DFT results

Task: estimate the DFT (PBEsol) result for Sn3Ag2Au3Ni4 (P-3m1, No. 164).
Answer: theoretical density 12.38 g/cc, mean nearest-neighbour (NN) spacing 2.622 Å, cell length a 4.423 Å, c 11.06 Å and average distance from the Ni site to its first coordination shell 2.802 Å

Task: estimate the EAM (force field) result for W7Mo (C2/m) (+0.5% biaxial strain in the (001) plane).
Answer: average volume per atom 16.0 Å³ per atom

Task: estimate the r2SCAN+rVV10 result for AlBN2 (P-62m).
Answer: cell length a 4.871 Å, c 6.466 Å, theoretical density 2.468 g/cc and mean nearest-neighbour (NN) spacing 1.550 Å

Measurements on NbRu2Al (Fm-3m) find a volume of 14.43 Å³/atom (diffraction).
Task: estimate the DFT-LDA result for NbRu2Al (Fm-3m).
Answer: average volume per atom 14.2 Å³ per atom

Q: What does DFT-LDA give for 1T-tin diselenide (biaxially strained by -0.5% in the (0001) plane) (remark: without LO-TO splitting)?
A: The highest phonon wavenumber at q = 0 (without LO–TO splitting) is 248 cm-1.

Q: What does PBE+D3(BJ) give for bismuth(III) selenide (Bi2Se3) (Immm, No. 71)?
A: The energy relative to the R-3m phase is 240.3 meV atom⁻¹.

Q: What does DFT (PBE) give for L10 MnPd (P4/mmm) (remark: not the ground state)?
A: The formation energy from the elements is -0.19 eV/atom.

Q: What does r2SCAN0 give for VTaO5 (Pm, No. 6) (at a pressure of 9 GPa)?
A: The computed smallest valence-to-conduction band gap at the same k-point is 3.680 eV.

Q: What does DFT (PBE) give for In4GaAs2Bi3 (I-4m2, No. 119)?
A: The formation energy from the elements is -0.05 eV/atom.

Q: What does PBE+U give for VMnTlF7 (Cmcm, No. 63)?
A: The formation energy from the elements is -2.83 eV/atom.

Q: What does PBE+D3(BJ) give for AlGaAsSb (R3m, No. 160)?
A: The mh* (harmonic average over directions) is 0.111 m0, the Hill shear modulus is 33.93 GPa, the Young's modulus (Voigt–Reuss–Hill average) is 85.57 GPa, the C11 is 110.3 GPa and the C12 is 41.10 GPa.

Q: What does DFT (r2SCAN) give for Sn3Zr5 (P6_3/mcm, No. 193)?
A: The Hill shear modulus is 59.87 GPa, the Young's modulus (Voigt–Reuss–Hill average) is 152.2 GPa, the C11 is 203.0 GPa, the C12 is 100.7 GPa, the C13 is 45.26 GPa and the C33 is 213.2 GPa.

Task: estimate the DFT-LDA result for Fe2PtNi (Pmmm) (+2.4% uniaxial strain along [010]).
Answer: computed VBM–CBM gap 0.00 eV

Task: estimate the DFT (r2SCAN) result for ZnCd2O3 (P-6m2, No. 187).
Answer: formation energy from the elements -1.25 eV/atom

Q: What does DFT (PBE) give for TaHfC2 (R3m, No. 160)?
A: The N(E) within ~0.2 eV of EF is 0.351 states/eV per atom and the mean Fermi speed is 5.086 10⁵ m/s.

Task: estimate the PET-OMat-S (machine-learned potential) result for CuCdO2 (P-4m2, No. 115).
Answer: softest optical mode frequency at q = 0 (negative if unstable) 135.1 cm-1

Q: What does PET-OMat-S (machine-learned potential) give for Ga5In2P7 (R3m, No. 160) (biaxially strained by -1.5% in the (0001) plane)?
A: The average volume per atom is 21.9 Å³ per atom.

When Mg0.5Zn0.5O (alloy) is measured, the band gap is 4.5 eV (film).
Task: estimate the WC result for ZnMgO2 (P-4m2, No. 115) (biaxially strained by -1.6% in the (110) plane).
Answer: computed VBM–CBM gap 1.79 eV

Task: estimate the DFT (r2SCAN) result for NbTaSc2O8 (P2, No. 3) (under uniaxial strain of -2.25% in the [001] direction).
Answer: maximum first-shell O–neighbour separation r_max 2.211 Å and average Poisson strain 0.701 %

Q: What does DFT (PBE) give for In4As3P (P-43m) (+1.6% biaxial strain in the (001) plane)?
A: The E_strain is 2.883 meV atom⁻¹ and the mean in-plane stress (negative in compression) is 1.045 GPa.

Q: What does PBE+D3(BJ) give for ZrSSe (P3m1)?
A: The Hill shear modulus is 26.71 GPa, the Young's modulus (Voigt–Reuss–Hill average) is 64.91 GPa, the C11 is 123.3 GPa, the C12 is 25.18 GPa and the C13 is 9.50 GPa.

Task: estimate the SCAN result for Nb4NaO5F (P4/mmm, No. 123) (biaxially strained by -2% in the (001) plane).
Answer: N(E) within ~0.4 eV of EF 0.199 states/eV per atom

Q: What does MACE-MPA-0 (machine-learned potential) give for SnAgAu2 (Amm2, No. 38)?
A: The formation energy from the elements is -0.07 eV/atom.

Experiment gives ZrN (Fm-3m) a volume of 11.99 Å³/atom (diffraction).
Q: What does DFT-LDA give for rocksalt zirconium nitride?
A: The average volume per atom is 11.5 Å³ per atom.